Relaxed structures from a DFT study of Sn on S's site in Sb2S3 (Pnma)

They can include metastable forms and reference structures, such as a clean host or a free molecule. Learned potentials proposed many of the starting structures, and made any amorphous part.

A periodic cell (S35Sb24Sn, charge +3, net moment 1 μB), relaxed in HSE06 with forces of up to 0.13 eV/Å left:
60
Lattice="0 0 -11.2231 0 -11.4668 0 -11.522 0 0" pbc="T T T"
Sb -3.842 -10.301 -11.196
Sb -1.999 -7.011 -10.594
Sb -9.73 -6.878 -10.427
Sb -5.824 -6.83 -10.372
S -1.926 -1.578 -10.163
S -9.605 -1.459 -10.187
S -5.775 -1.419 -10.179
S -5.896 -9.21 -9.666
S -1.938 -9.165 -9.441
S -9.635 -9.122 -9.378
Sb -7.684 -2.494 -8.95
S -3.984 -6.311 -8.768
Sb -11.406 -2.582 -8.828
Sb -3.93 -2.591 -8.844
S -11.509 -6.276 -8.718
S -7.665 -6.282 -8.688
Sb -11.299 -8.395 -7.503
S -7.664 -0.555 -7.364
S -3.781 -0.577 -7.398
S -0.003 -0.544 -7.407
Sb -3.949 -8.309 -7.208
Sb -7.638 -8.275 -7.141
S -1.914 -3.494 -6.719
S -9.565 -3.415 -6.67
S -5.729 -3.419 -6.638
S -2.06 -7.096 -6.13
S -9.583 -7.325 -5.977
S -5.745 -7.19 -5.854
Sb -1.832 -1.283 -5.705
Sb -9.499 -1.217 -5.62
Sb -5.665 -1.148 -5.623
Sb -3.9 -4.418 -5.052
Sb -11.382 -4.59 -4.979
Sb -7.634 -4.581 -4.801
S -3.932 -10.128 -4.705
S -7.642 -9.988 -4.449
S -0.009 -2.371 -3.977
S -3.786 -2.242 -3.961
S -7.676 -2.29 -3.918
Sn -1.49 -10.108 -3.846
Sb -2.615 -7.366 -3.725
Sb -5.677 -8.952 -3.363
S -9.57 -5.218 -3.158
S -5.744 -5.16 -3.159
S -1.765 -5.173 -3.203
Sb -9.418 -8.933 -3.011
S -9.761 -11.052 -1.846
S -5.679 -10.965 -1.763
S -1.926 -11.14 -1.639
Sb -9.592 -3.225 -1.602
Sb -5.729 -3.197 -1.613
S -7.826 -8.167 -1.216
Sb -1.887 -3.008 -1.101
S -3.796 -8.053 -0.945
S -0.028 -8.05 -0.944
S -7.653 -4.257 -0.374
S -11.454 -4.335 -0.26
S -3.837 -4.338 -0.325
Sb -7.528 -10.39 -0.123
Sb -0.013 -10.344 -0.043

A periodic cell (S35Sb24Sn, charge +2), relaxed in HSE06:
60
Lattice="0 0 -11.2231 0 -11.4668 0 -11.522 0 0" pbc="T T T"
Sb -11.508 -10.343 -11.154
Sb -1.941 -6.981 -10.588
Sb -9.7 -6.913 -10.482
Sb -5.782 -6.836 -10.382
S -1.916 -1.517 -10.13
S -9.587 -1.428 -10.123
S -5.779 -1.406 -10.146
S -5.829 -9.186 -9.65
S -1.942 -9.165 -9.481
S -9.583 -9.135 -9.44
Sb -7.671 -2.492 -8.897
S -3.923 -6.285 -8.783
S -0.01 -6.274 -8.771
Sb -11.482 -2.516 -8.83
Sb -3.863 -2.522 -8.847
S -7.653 -6.277 -8.722
Sb -11.39 -8.312 -7.409
S -3.827 -0.538 -7.353
S -11.51 -0.512 -7.329
S -7.638 -0.54 -7.313
Sb -7.653 -8.256 -7.174
Sb -3.905 -8.28 -7.233
S -1.9 -3.468 -6.643
S -9.557 -3.403 -6.576
S -5.714 -3.419 -6.539
S -1.97 -7.127 -6.119
S -9.608 -7.252 -5.99
S -5.735 -7.192 -5.893
Sb -1.889 -1.244 -5.652
Sb -9.539 -1.182 -5.58
Sb -5.72 -1.157 -5.587
Sb -11.408 -4.532 -4.858
Sb -7.616 -4.534 -4.811
Sb -3.839 -4.476 -4.85
S -3.803 -9.933 -4.598
S -7.691 -9.982 -4.493
S -11.501 -2.292 -3.883
S -7.661 -2.279 -3.854
S -3.793 -2.26 -3.836
Sn -1.22 -9.995 -3.743
Sb -2.765 -7.585 -3.674
Sb -5.754 -8.946 -3.316
S -9.561 -5.198 -3.1
S -5.737 -5.158 -3.093
S -1.796 -5.103 -3.106
Sb -9.421 -8.962 -3.003
S -9.688 -11.051 -1.766
S -5.719 -10.965 -1.774
S -1.847 -11.124 -1.624
Sb -9.563 -3.225 -1.552
Sb -5.722 -3.181 -1.565
Sb -1.87 -3.151 -1.382
S -7.813 -8.158 -1.21
S -3.786 -8.077 -1.032
S 0 -8.082 -0.937
S -7.639 -4.259 -0.302
S -3.816 -4.297 -0.296
S -11.455 -4.299 -0.237
Sb -7.568 -10.381 -0.062
Sb -3.795 -10.331 -0.049

A periodic cell (S35Sb24Sn, charge +1, net moment 1 μB), relaxed in HSE06 with forces of up to 0.10 eV/Å left:
60
Lattice="0 0 -11.2231 0 -11.4668 0 -11.522 0 0" pbc="T T T"
Sb -1.898 -6.962 -10.579
Sb -9.587 -6.928 -10.506
Sb -5.738 -6.892 -10.483
S -9.574 -1.453 -10.122
S -1.904 -1.476 -10.13
S -5.743 -1.435 -10.142
S -5.662 -9.193 -9.549
S -1.935 -9.164 -9.496
S -9.597 -9.105 -9.372
Sb -11.497 -2.533 -8.877
Sb -7.652 -2.531 -8.893
Sb -3.825 -2.54 -8.89
S -3.857 -6.256 -8.787
S -0.028 -6.266 -8.753
S -7.603 -6.304 -8.745
Sb -11.415 -8.315 -7.453
S -3.807 -0.558 -7.352
Sb -3.93 -8.252 -7.337
S -7.634 -0.56 -7.343
S -11.508 -0.54 -7.338
Sb -7.666 -8.269 -7.199
S -1.876 -3.483 -6.62
S -9.554 -3.435 -6.593
S -5.706 -3.448 -6.566
S -1.96 -7.158 -6.092
S -9.61 -7.29 -5.978
S -5.762 -7.179 -5.931
Sb -1.89 -1.232 -5.665
Sb -9.531 -1.205 -5.614
Sb -5.73 -1.202 -5.606
Sb -7.605 -4.552 -4.842
Sb -11.442 -4.538 -4.836
Sb -3.79 -4.54 -4.824
S -4.044 -10.008 -4.555
S -7.801 -10.054 -4.549
Sn -0.687 -10.227 -3.88
Sb -2.592 -8.101 -3.852
S -11.487 -2.286 -3.877
S -7.647 -2.297 -3.884
S -3.785 -2.291 -3.86
Sb -5.917 -8.924 -3.384
Sb -9.593 -8.946 -3.204
S -9.549 -5.192 -3.106
S -5.72 -5.174 -3.099
S -1.83 -5.133 -3.095
S -1.678 -11.11 -1.764
S -9.562 -10.954 -1.708
S -5.829 -10.893 -1.742
Sb -9.542 -3.226 -1.561
Sb -5.7 -3.199 -1.565
Sb -1.852 -3.157 -1.529
S -3.801 -8.044 -1.028
S -11.479 -8.07 -0.939
S -7.729 -8.061 -0.933
S -11.457 -4.273 -0.29
S -7.617 -4.284 -0.308
S -3.79 -4.274 -0.315
Sb -0.01 -10.361 -0.018
Sb -7.67 -10.339 -0.033
Sb -3.895 -10.245 -0.021

A periodic cell (S35Sb24Sn), relaxed in HSE06 with forces of up to 0.11 eV/Å left:
60
Lattice="0 0 -11.2231 0 -11.4668 0 -11.522 0 0" pbc="T T T"
Sb -3.877 -10.178 -11.217
Sb -5.704 -6.877 -10.462
Sb -1.863 -6.926 -10.511
Sb -9.532 -6.901 -10.44
S -5.796 -1.465 -10.179
S -9.622 -1.459 -10.129
S -1.945 -1.469 -10.138
S -5.606 -9.166 -9.485
S -1.907 -9.131 -9.447
S -9.571 -9.07 -9.291
Sb -7.697 -2.545 -8.91
Sb -3.872 -2.537 -8.903
Sb -0.026 -2.544 -8.895
S -7.564 -6.284 -8.666
S -3.817 -6.229 -8.71
S -0.01 -6.246 -8.682
Sb -11.404 -8.324 -7.436
S -7.673 -0.573 -7.368
S -3.883 -0.567 -7.391
Sb -3.889 -8.25 -7.318
S -0.024 -0.563 -7.335
Sb -7.646 -8.277 -7.182
S -9.599 -3.454 -6.616
S -5.748 -3.464 -6.589
S -1.923 -3.545 -6.647
S -1.932 -7.171 -6.017
S -9.583 -7.303 -5.943
S -5.734 -7.204 -5.876
Sb -5.768 -1.207 -5.66
Sb -1.909 -1.266 -5.647
Sb -9.598 -1.217 -5.62
Sb -11.514 -4.553 -4.918
Sb -7.666 -4.568 -4.841
Sb -3.831 -4.571 -4.84
S -4.02 -10.048 -4.551
S -7.774 -10.08 -4.545
Sn -0.428 -10.39 -4.048
S -7.692 -2.315 -3.888
S -3.849 -2.336 -3.851
S -0.013 -2.287 -3.948
Sb -2.373 -8.316 -3.85
Sb -5.898 -8.899 -3.451
Sb -9.586 -8.842 -3.289
S -9.608 -5.183 -3.133
S -5.774 -5.196 -3.103
S -1.867 -5.146 -3.123
S -1.589 -11.012 -1.826
S -9.506 -10.859 -1.707
S -5.806 -10.845 -1.706
Sb -9.581 -3.235 -1.577
Sb -5.736 -3.202 -1.604
Sb -1.892 -3.174 -1.568
S -3.808 -7.963 -0.955
S -11.431 -7.998 -0.888
S -7.657 -7.996 -0.814
S -11.499 -4.284 -0.308
S -7.667 -4.284 -0.327
S -3.816 -4.279 -0.349
Sb -11.488 -10.33 -0.089
Sb -7.642 -10.311 -0.026

A periodic cell (S35Sb24Sn, charge -1, net moment 1 μB), relaxed in HSE06:
60
Lattice="0 0 -11.2231 0 -11.4668 0 -11.522 0 0" pbc="T T T"
Sb -3.85 -10.244 -11.161
Sb -0.017 -10.202 -11.216
Sb -7.706 -10.244 -11.149
Sb -9.612 -6.871 -10.377
Sb -5.75 -6.901 -10.402
Sb -1.894 -6.871 -10.376
S -9.629 -1.501 -10.2
S -5.786 -1.496 -10.227
S -1.939 -1.508 -10.196
S -9.629 -9.119 -9.396
S -1.893 -9.122 -9.397
S -5.75 -9.083 -9.287
Sb -3.872 -2.559 -8.956
Sb -0.02 -2.633 -8.966
Sb -7.696 -2.55 -8.953
S -11.52 -6.181 -8.682
S -7.714 -6.217 -8.631
S -3.788 -6.214 -8.624
S -7.678 -0.565 -7.445
S -3.871 -0.575 -7.446
S -0.011 -0.64 -7.437
Sb -7.654 -8.23 -7.194
Sb -3.833 -8.231 -7.195
Sb -11.496 -8.262 -7.132
S -9.601 -3.51 -6.686
S -5.766 -3.458 -6.659
S -1.921 -3.51 -6.694
S -9.59 -7.177 -5.879
S -5.746 -7.198 -5.886
S -1.885 -7.206 -5.856
Sb -9.645 -1.233 -5.695
Sb -5.777 -1.206 -5.72
Sb -1.911 -1.243 -5.703
Sb -11.511 -4.572 -4.974
Sb -7.682 -4.566 -4.913
Sb -3.826 -4.574 -4.896
Sn -0.013 -10.254 -4.688
S -7.656 -10.072 -4.519
S -3.925 -10.086 -4.523
S -0.006 -2.282 -4.019
S -7.683 -2.323 -3.938
S -3.845 -2.323 -3.941
Sb -5.785 -8.985 -3.314
Sb -2.083 -8.873 -3.326
Sb -9.482 -8.845 -3.307
S -9.613 -5.162 -3.192
S -5.752 -5.198 -3.166
S -1.897 -5.162 -3.185
S -5.771 -10.891 -1.65
S -9.557 -10.813 -1.675
S -1.972 -10.827 -1.676
Sb -5.742 -3.213 -1.663
Sb -9.579 -3.205 -1.643
Sb -1.91 -3.206 -1.635
S 0.001 -7.957 -0.924
S -7.611 -7.976 -0.803
S -3.906 -7.976 -0.817
S -11.503 -4.296 -0.405
S -7.672 -4.288 -0.406
S -3.811 -4.294 -0.4

A periodic cell (S35Sb24Sn, charge -2), relaxed in HSE06 with forces of up to 0.11 eV/Å left:
60
Lattice="0 0 -11.2231 0 -11.4668 0 -11.522 0 0" pbc="T T T"
Sb -3.843 -10.233 -11.153
Sb -0.034 -10.18 -11.173
Sb -7.738 -10.23 -11.111
Sb -5.752 -6.926 -10.463
Sb -9.679 -6.82 -10.331
Sb -1.831 -6.814 -10.335
S -9.623 -1.506 -10.204
S -5.781 -1.512 -10.235
S -1.935 -1.514 -10.199
S -9.626 -9.111 -9.413
S -1.911 -9.114 -9.438
S -5.744 -9.058 -9.272
Sb -0.014 -2.662 -8.987
Sb -3.871 -2.56 -8.956
Sb -7.69 -2.547 -8.95
S -0.005 -6.054 -8.771
S -7.735 -6.192 -8.639
S -3.764 -6.193 -8.634
S -7.677 -0.56 -7.462
S -3.867 -0.574 -7.46
S -0.01 -0.652 -7.435
Sb -7.665 -8.194 -7.202
Sb -3.826 -8.193 -7.198
Sb -11.503 -8.435 -6.88
S -9.612 -3.52 -6.691
S -5.766 -3.451 -6.679
S -1.905 -3.517 -6.702
S -5.745 -7.182 -5.897
S -9.575 -7.187 -5.829
S -1.901 -7.191 -5.82
Sb -5.788 -1.194 -5.75
Sb -9.692 -1.209 -5.667
Sb -1.886 -1.23 -5.691
Sb -11.501 -4.588 -5.055
Sb -7.693 -4.569 -4.92
Sb -3.815 -4.58 -4.887
Sn -0.004 -10.288 -4.642
S -7.653 -10.105 -4.528
S -3.923 -10.102 -4.523
S -0.004 -2.295 -4.059
S -7.67 -2.325 -3.949
S -3.85 -2.324 -3.948
Sb -5.79 -9.04 -3.262
Sb -9.464 -8.902 -3.278
Sb -2.086 -8.91 -3.31
S -5.748 -5.196 -3.169
S -9.606 -5.146 -3.209
S -1.895 -5.148 -3.198
S -1.98 -10.843 -1.653
Sb -9.56 -3.181 -1.672
Sb -5.739 -3.201 -1.677
Sb -1.921 -3.183 -1.663
S -5.777 -10.941 -1.646
S -9.544 -10.837 -1.633
S -11.519 -7.963 -0.934
S -3.943 -7.994 -0.861
S -7.587 -7.993 -0.823
S -11.497 -4.251 -0.449
S -7.672 -4.278 -0.427
S -3.804 -4.28 -0.418

A periodic cell (S35Sb24Sn, charge +6), relaxed in DD-RSH-CAM with forces of up to 0.17 eV/Å left:
60
Lattice="0 0 -11.2231 0 -11.4668 0 -11.522 0 0" pbc="T T T"
Sb -2.015 -6.79 -10.458
Sb -9.476 -6.763 -10.444
Sb -5.771 -6.833 -10.105
S -5.773 -1.46 -10.124
S -9.673 -1.386 -10.095
S -1.895 -1.401 -10.139
S -5.717 -9.257 -9.561
S -9.661 -9.054 -9.511
S -1.872 -9.091 -9.486
Sb -0.022 -2.839 -9.423
Sb -7.742 -2.539 -8.872
Sb -3.807 -2.532 -8.886
S -0.034 -6.136 -8.849
S -7.696 -6.377 -8.547
S -3.813 -6.381 -8.544
Sb 0.001 -8.409 -7.964
S -7.708 -0.55 -7.301
S -3.82 -0.539 -7.309
S -11.398 -10.702 -7.077
Sb -3.801 -8.589 -7.099
Sb -7.722 -8.609 -7.01
S -9.646 -3.433 -6.61
S -5.758 -3.415 -6.595
S -1.843 -3.399 -6.605
S -9.897 -7.573 -6.154
S -1.594 -7.69 -6.09
S -5.75 -7.338 -5.944
Sb -5.762 -1.114 -5.722
Sb -9.466 -1.325 -5.455
Sb -2.049 -1.292 -5.453
Sn -11.415 -9.441 -4.95
Sb -7.634 -4.575 -4.925
Sb -3.861 -4.565 -4.911
Sb -0.009 -4.588 -4.901
S -7.771 -9.882 -4.51
S -3.873 -9.917 -4.449
S -7.724 -2.302 -3.898
S -3.783 -2.283 -3.906
S -11.517 -2.419 -3.766
Sb -5.817 -8.723 -3.534
S -5.748 -5.086 -3.184
S -9.556 -5.27 -3.135
S -1.962 -5.255 -3.134
Sb -2.183 -8.74 -2.815
Sb -9.438 -8.637 -2.713
S -1.894 -10.967 -1.832
S -9.604 -10.915 -1.799
S -5.822 -10.935 -1.812
Sb -9.52 -3.26 -1.711
Sb -1.984 -3.239 -1.694
Sb -5.745 -3.225 -1.415
S -7.681 -8.069 -0.952
S -3.832 -8.132 -1.03
S -0.007 -8.039 -1.017
S -11.517 -4.278 -0.357
S -7.653 -4.321 -0.273
S -3.831 -4.318 -0.258
Sb -4.019 -10.451 -0.112
Sb -7.571 -10.429 -0.072
Sb -0.017 -10.368 -0.117

A periodic cell (S35Sb24Sn, charge +5, net moment 1 μB), relaxed in DD-RSH-CAM with forces of up to 0.11 eV/Å left:
60
Lattice="0 0 -11.2231 0 -11.4668 0 -11.522 0 0" pbc="T T T"
Sb -9.499 -6.795 -10.433
Sb -2.009 -6.809 -10.432
S -1.89 -1.399 -10.15
Sb -5.776 -6.841 -10.095
S -5.774 -1.456 -10.129
S -9.668 -1.386 -10.106
S -5.741 -9.264 -9.564
S -9.607 -9.117 -9.559
S -1.931 -9.137 -9.546
Sb -0.017 -2.85 -9.441
S -0.033 -6.11 -8.869
Sb -7.734 -2.536 -8.877
Sb -3.808 -2.527 -8.893
S -7.713 -6.387 -8.547
S -3.816 -6.39 -8.537
Sb -11.52 -8.445 -7.96
S -7.7 -0.544 -7.315
S -3.827 -0.537 -7.322
Sb -7.724 -8.593 -6.966
Sb -3.821 -8.583 -7.042
S -11.379 -10.836 -6.946
S -9.651 -3.384 -6.617
S -5.754 -3.42 -6.608
S -1.831 -3.369 -6.62
S -9.864 -7.548 -6.108
S -1.642 -7.697 -6.049
S -5.758 -7.32 -5.92
Sb -5.761 -1.13 -5.71
Sb -9.451 -1.262 -5.46
Sb -2.056 -1.26 -5.456
Sn -11.425 -9.412 -4.954
Sb -7.633 -4.567 -4.917
Sb -3.838 -4.567 -4.908
Sb -11.513 -4.546 -4.937
S -7.772 -9.922 -4.515
S -3.868 -9.933 -4.463
S -7.687 -2.315 -3.883
S -3.803 -2.302 -3.896
S -11.515 -2.385 -3.786
Sb -5.82 -8.813 -3.451
S -5.736 -5.109 -3.191
S -9.563 -5.249 -3.147
S -1.944 -5.238 -3.146
Sb -2.195 -8.72 -2.828
Sb -9.43 -8.656 -2.736
S -9.607 -10.917 -1.797
S -5.819 -10.941 -1.819
S -1.903 -10.944 -1.835
Sb -9.508 -3.24 -1.72
Sb -1.981 -3.224 -1.704
Sb -5.743 -3.229 -1.448
S -3.874 -8.121 -1.055
S -7.66 -8.067 -0.986
S -0.007 -8.038 -1.034
S -11.509 -4.258 -0.375
S -7.652 -4.323 -0.294
S -3.824 -4.31 -0.275
Sb -4.008 -10.419 -0.094
Sb -0.026 -10.347 -0.098
Sb -7.591 -10.4 -0.049

A periodic cell (S35Sb24Sn, charge +4), relaxed in DD-RSH-CAM:
60
Lattice="0 0 -11.2231 0 -11.4668 0 -11.522 0 0" pbc="T T T"
Sb -0.019 -10.19 -10.996
Sb -9.647 -6.839 -10.468
Sb -1.882 -6.84 -10.46
Sb -5.77 -6.707 -10.267
S -1.948 -1.428 -10.251
S -9.593 -1.427 -10.244
S -5.777 -1.353 -10.198
S -5.78 -9.201 -9.726
S -9.576 -9.128 -9.523
S -1.966 -9.12 -9.505
Sb -7.69 -2.516 -9.009
Sb -3.844 -2.507 -9.02
Sb -0.006 -2.5 -9.005
S -0.003 -6.215 -8.755
S -7.65 -6.295 -8.679
S -3.897 -6.283 -8.678
S -0.003 -0.485 -7.497
S -7.671 -0.505 -7.42
S -3.832 -0.499 -7.432
Sb -0.004 -8.24 -7.316
Sb -7.687 -8.299 -7.015
Sb -3.83 -8.295 -7.033
S -9.635 -3.471 -6.664
S -1.855 -3.473 -6.657
S -5.743 -3.411 -6.616
S -9.65 -7.177 -5.98
S -1.872 -7.192 -5.977
S -5.753 -7.135 -5.877
Sb -9.477 -1.194 -5.878
Sb -2.007 -1.178 -5.908
Sb -5.75 -1.236 -5.513
Sb -11.503 -4.567 -4.881
Sb -7.628 -4.532 -4.904
Sb -3.856 -4.531 -4.901
S -7.722 -9.843 -4.519
S -3.857 -9.84 -4.517
S -7.692 -2.26 -3.957
S -3.818 -2.27 -3.943
Sn -0.013 -11.323 -3.715
S -11.508 -2.39 -3.593
Sb -5.787 -8.788 -3.347
S -9.551 -5.209 -3.154
S -5.753 -5.165 -3.162
S -1.935 -5.212 -3.15
Sb -9.432 -8.751 -2.995
Sb -2.147 -8.755 -2.999
S -9.708 -10.954 -1.853
S -1.837 -10.954 -1.862
S -5.79 -10.869 -1.815
Sb -9.55 -3.26 -1.568
Sb -1.92 -3.257 -1.581
Sb -5.739 -3.218 -1.591
S -7.826 -8.066 -1.201
S -3.732 -8.07 -1.191
S -0.014 -7.985 -0.903
S -11.49 -4.302 -0.32
S -7.589 -4.311 -0.27
S -3.882 -4.304 -0.281
Sb -7.606 -10.296 -0.047
Sb -3.989 -10.296 -0.046

A periodic cell (S35Sb24Sn, charge +3, net moment 1 μB), relaxed in DD-RSH-CAM with forces of up to 0.10 eV/Å left:
60
Lattice="0 0 -11.2231 0 -11.4668 0 -11.522 0 0" pbc="T T T"
Sb -3.852 -10.304 -11.205
Sb -1.996 -7.006 -10.586
Sb -9.726 -6.883 -10.433
Sb -5.819 -6.832 -10.377
S -1.923 -1.577 -10.164
S -9.604 -1.458 -10.191
S -5.771 -1.416 -10.183
S -5.894 -9.212 -9.665
S -1.939 -9.166 -9.435
S -9.635 -9.129 -9.381
Sb -7.681 -2.494 -8.95
S -3.98 -6.306 -8.767
Sb -11.409 -2.587 -8.832
Sb -3.926 -2.593 -8.844
S -11.513 -6.273 -8.722
S -7.666 -6.282 -8.692
Sb -11.316 -8.39 -7.497
S -7.662 -0.55 -7.365
S -3.778 -0.575 -7.397
S -0.002 -0.545 -7.407
Sb -3.946 -8.314 -7.21
Sb -7.645 -8.276 -7.141
S -1.909 -3.499 -6.723
S -9.559 -3.417 -6.669
S -5.729 -3.418 -6.637
S -2.053 -7.097 -6.13
S -9.592 -7.317 -5.975
S -5.745 -7.19 -5.855
Sb -1.833 -1.286 -5.704
Sb -9.503 -1.212 -5.62
Sb -5.668 -1.146 -5.622
Sb -11.381 -4.594 -4.977
Sb -3.896 -4.424 -5.043
Sb -7.632 -4.576 -4.808
S -3.93 -10.115 -4.71
S -7.65 -9.986 -4.455
S -0.008 -2.366 -3.979
S -3.781 -2.239 -3.96
S -7.674 -2.284 -3.915
Sn -1.481 -10.12 -3.843
Sb -2.615 -7.378 -3.716
Sb -5.685 -8.942 -3.366
S -9.566 -5.218 -3.157
S -5.74 -5.158 -3.158
S -1.767 -5.168 -3.202
Sb -9.43 -8.932 -3.013
S -9.756 -11.055 -1.839
S -5.687 -10.964 -1.768
S -1.925 -11.153 -1.637
Sb -9.589 -3.222 -1.597
Sb -5.725 -3.191 -1.61
S -7.828 -8.161 -1.219
Sb -1.885 -3.014 -1.11
S -3.797 -8.05 -0.951
S -0.029 -8.054 -0.945
S -7.649 -4.26 -0.37
S -11.451 -4.34 -0.256
S -3.835 -4.342 -0.32
Sb -7.543 -10.391 -0.124
Sb -0.014 -10.344 -0.027

A periodic cell (S35Sb24Sn, charge +2), relaxed in DD-RSH-CAM:
60
Lattice="0 0 -11.2231 0 -11.4668 0 -11.522 0 0" pbc="T T T"
Sb -11.507 -10.344 -11.151
Sb -1.941 -6.978 -10.587
Sb -9.697 -6.912 -10.487
Sb -5.781 -6.837 -10.386
S -1.917 -1.515 -10.131
S -9.589 -1.427 -10.126
S -5.781 -1.404 -10.15
S -5.826 -9.189 -9.647
S -1.942 -9.167 -9.478
S -9.582 -9.137 -9.439
Sb -7.671 -2.496 -8.899
S -3.922 -6.281 -8.782
S -0.01 -6.271 -8.772
Sb -11.483 -2.521 -8.83
Sb -3.865 -2.526 -8.847
S -7.654 -6.275 -8.721
Sb -11.393 -8.312 -7.409
S -3.826 -0.537 -7.354
S -11.511 -0.51 -7.33
S -7.638 -0.538 -7.315
Sb -7.655 -8.258 -7.17
Sb -3.903 -8.282 -7.233
S -1.898 -3.472 -6.646
S -9.556 -3.405 -6.576
S -5.715 -3.42 -6.539
S -1.969 -7.119 -6.121
S -9.612 -7.249 -5.985
S -5.733 -7.191 -5.89
Sb -1.889 -1.244 -5.652
Sb -9.539 -1.179 -5.579
Sb -5.721 -1.154 -5.585
Sb -11.407 -4.534 -4.861
Sb -3.839 -4.478 -4.85
Sb -7.616 -4.536 -4.812
S -3.8 -9.932 -4.602
S -7.697 -9.982 -4.498
S -11.501 -2.29 -3.883
S -7.66 -2.277 -3.853
S -3.793 -2.257 -3.835
Sn -1.208 -10.012 -3.749
Sb -2.758 -7.582 -3.672
Sb -5.757 -8.943 -3.318
S -9.56 -5.2 -3.098
S -5.737 -5.158 -3.091
S -1.794 -5.103 -3.104
Sb -9.431 -8.963 -3.007
S -9.687 -11.054 -1.765
S -5.72 -10.968 -1.776
S -1.845 -11.134 -1.624
Sb -5.721 -3.176 -1.564
Sb -9.563 -3.222 -1.55
Sb -1.87 -3.145 -1.376
S -7.812 -8.153 -1.213
S -3.788 -8.075 -1.033
S 0.001 -8.082 -0.939
S -7.639 -4.26 -0.298
S -3.816 -4.297 -0.291
S -11.454 -4.3 -0.232
Sb -7.571 -10.381 -0.064
Sb -3.798 -10.333 -0.049

A periodic cell (S35Sb24Sn, charge +1, net moment 1 μB), relaxed in DD-RSH-CAM:
60
Lattice="0 0 -11.2231 0 -11.4668 0 -11.522 0 0" pbc="T T T"
Sb -1.899 -6.96 -10.579
Sb -9.586 -6.925 -10.507
Sb -5.739 -6.891 -10.486
S -9.574 -1.451 -10.125
S -1.904 -1.476 -10.133
S -5.745 -1.433 -10.145
S -5.662 -9.194 -9.546
S -1.934 -9.165 -9.493
S -9.596 -9.107 -9.37
Sb -11.497 -2.538 -8.879
Sb -7.653 -2.534 -8.894
Sb -3.827 -2.544 -8.891
S -3.858 -6.254 -8.787
S -0.027 -6.263 -8.753
S -7.604 -6.301 -8.743
Sb -11.42 -8.314 -7.451
S -3.807 -0.557 -7.354
Sb -3.93 -8.254 -7.336
S -7.633 -0.558 -7.345
S -11.509 -0.54 -7.34
Sb -7.668 -8.27 -7.196
S -1.874 -3.49 -6.624
S -9.554 -3.437 -6.594
S -5.705 -3.449 -6.566
S -1.96 -7.151 -6.092
S -9.613 -7.288 -5.974
S -5.764 -7.176 -5.927
Sb -1.889 -1.234 -5.666
Sb -9.531 -1.202 -5.614
Sb -5.73 -1.199 -5.605
Sb -7.605 -4.553 -4.843
Sb -11.441 -4.542 -4.838
Sb -3.79 -4.543 -4.825
S -7.803 -10.056 -4.554
S -4.041 -10.007 -4.557
Sn -0.689 -10.24 -3.883
S -11.488 -2.283 -3.878
S -7.647 -2.294 -3.883
S -3.784 -2.289 -3.86
Sb -2.592 -8.093 -3.847
Sb -5.918 -8.922 -3.389
Sb -9.593 -8.94 -3.206
S -9.549 -5.193 -3.104
S -5.72 -5.175 -3.096
S -1.828 -5.135 -3.093
S -1.679 -11.119 -1.759
S -9.561 -10.955 -1.711
S -5.827 -10.896 -1.744
Sb -9.542 -3.222 -1.56
Sb -5.699 -3.195 -1.564
Sb -1.851 -3.153 -1.526
S -3.802 -8.043 -1.029
S -11.478 -8.07 -0.94
S -7.727 -8.059 -0.936
S -11.456 -4.274 -0.286
S -7.616 -4.284 -0.304
S -3.79 -4.275 -0.31
Sb -0.006 -10.361 -0.014
Sb -7.669 -10.34 -0.032
Sb -3.893 -10.248 -0.022

A periodic cell (S35Sb24Sn), relaxed in DD-RSH-CAM:
60
Lattice="0 0 -11.2231 0 -11.4668 0 -11.522 0 0" pbc="T T T"
Sb -3.876 -10.182 -11.219
Sb -5.705 -6.876 -10.465
Sb -1.863 -6.922 -10.512
Sb -9.531 -6.898 -10.439
S -5.798 -1.463 -10.183
S -9.624 -1.456 -10.132
S -1.946 -1.468 -10.142
S -5.606 -9.168 -9.482
S -1.907 -9.132 -9.445
S -9.57 -9.072 -9.289
Sb -7.699 -2.548 -8.911
Sb -3.874 -2.54 -8.905
Sb -0.026 -2.548 -8.897
S -7.564 -6.28 -8.665
S -3.818 -6.227 -8.71
S -0.009 -6.244 -8.681
Sb -11.409 -8.326 -7.434
S -7.673 -0.572 -7.37
S -3.884 -0.566 -7.394
Sb -3.889 -8.252 -7.318
S -0.024 -0.562 -7.337
Sb -7.646 -8.28 -7.182
S -1.923 -3.548 -6.65
S -9.599 -3.458 -6.618
S -5.748 -3.466 -6.59
S -1.931 -7.167 -6.017
S -9.584 -7.301 -5.941
S -5.736 -7.201 -5.873
Sb -5.768 -1.205 -5.658
Sb -1.912 -1.265 -5.649
Sb -9.599 -1.215 -5.621
Sb -11.513 -4.556 -4.92
Sb -7.665 -4.57 -4.843
Sb -3.831 -4.576 -4.84
S -4.02 -10.05 -4.553
S -7.775 -10.081 -4.549
Sn -0.428 -10.397 -4.042
S -7.692 -2.314 -3.888
S -3.848 -2.335 -3.851
S -0.013 -2.284 -3.949
Sb -2.378 -8.31 -3.846
Sb -5.897 -8.896 -3.456
Sb -9.58 -8.833 -3.291
S -9.608 -5.184 -3.132
S -5.774 -5.197 -3.1
S -1.866 -5.149 -3.121
S -1.593 -11.02 -1.819
S -9.505 -10.858 -1.711
S -5.805 -10.85 -1.708
Sb -9.581 -3.232 -1.576
Sb -5.734 -3.198 -1.602
Sb -1.892 -3.171 -1.565
S -3.807 -7.961 -0.957
S -11.43 -7.997 -0.889
S -7.658 -7.996 -0.818
S -11.498 -4.286 -0.304
S -7.666 -4.283 -0.323
S -3.815 -4.28 -0.345
Sb -11.485 -10.331 -0.084
Sb -7.64 -10.314 -0.023
